PBEsol run on PtNiCu2 (P4/mmm) finished: compression modulus = 213 GPa
SevenNet-0 (machine-learned potential) run on ZrTiP2O (C2/m) finished: compression modulus = 79 GPa
SOGGA11 run on Mg2ZrIn (P4/mmm) finished: compression modulus = 57 GPa
SevenNet-l3i5 (machine-learned potential) run on HfZr2VN4 (Pmmm) finished: compression modulus = 241 GPa
SG4 run on Sr6SnSiNF (F-43m) finished: compression modulus = 42 GPa
PET-OMat-S (machine-learned potential) run on Nb3W2 (I4/mmm) finished: compression modulus = 211 GPa
PBEsol run on MnIn2 (P4/mmm) finished: compression modulus = 78 GPa
HSE06 run on Hf2CuIn (P4/mmm) finished: compression modulus = 115 GPa
PBEsol run on Ga6P5Sb (P3m1) finished: compression modulus = 75 GPa
PBEsol run on KSrSCl (R3m) finished: compression modulus = 27 GPa
PBEsol run on Ba2CaSe3 (P-3m1) finished: compression modulus = 44 GPa
PET-OMat-S+D3(BJ) (machine-learned potential) run on Ag3NbS4 (P-43m) finished: compression modulus = 28 GPa
SevenNet-l3i5 (machine-learned potential) run on WPt2Ni (I4/mmm) finished: compression modulus = 268 GPa
GAM run on CsZnAs (P6_3/mmc) finished: compression modulus = 23 GPa
HSE06 run on Pb2GeSn (R-3m) finished: compression modulus = 37 GPa
SG4 run on In2Ga3AlP6 (P-4m2) finished: compression modulus = 80 GPa
PET-OMAD-S (machine-learned potential) run on zirconium germanate (ZrGeO4) (I4_1/a) finished: compression modulus = 218 GPa; vs experiment: bulk modulus = 238 GPa (high-pressure angle-dispersive powder X-ray diffraction)
PBEsol run on TaIrNi (Imm2) finished: compression modulus = 273 GPa
PET-MAD-S 1.6 (machine-learned potential) run on Zn4STe3 (I-42m) finished: compression modulus = 52 GPa
PET-OMAD-S (machine-learned potential) run on CaRhSi3 (I4mm) finished: compression modulus = 103 GPa
PET-MAD-S 1.6 (machine-learned potential) run on GaAlBN3 (Imm2) finished: compression modulus = 240 GPa
PBEsol run on Lu2RhNi (P4/mmm) finished: compression modulus = 120 GPa
PBEsol run on V2Pt3Zn (P4/mmm) finished: compression modulus = 240 GPa
PBEsol run on In2Ga2P3Sb (R3m) finished: compression modulus = 65 GPa
PBEsol run on Sr2Ag2HfSe5 (C2/m) finished: compression modulus = 61 GPa
PBEsol run on RuRh2Al3 (P4/mmm) finished: compression modulus = 215 GPa
PBEsol run on copper germanium sulfide (Cu2GeS3) (P31m) finished: compression modulus = 80 GPa
PBEsol run on SrZnPd4 (Cmmm) finished: compression modulus = 119 GPa
MACE-MPA-0+D3(BJ) (machine-learned potential) run on AgInSnTe4 (I-4) finished: compression modulus = 29 GPa
PBEsol run on Ba2Sb (Fm-3m) finished: compression modulus = 27 GPa
PBEsol run on Ir3WO8 (Immm) finished: compression modulus = 288 GPa
PBEsol run on KRb3Ge2As4 (Cm) finished: compression modulus = 20 GPa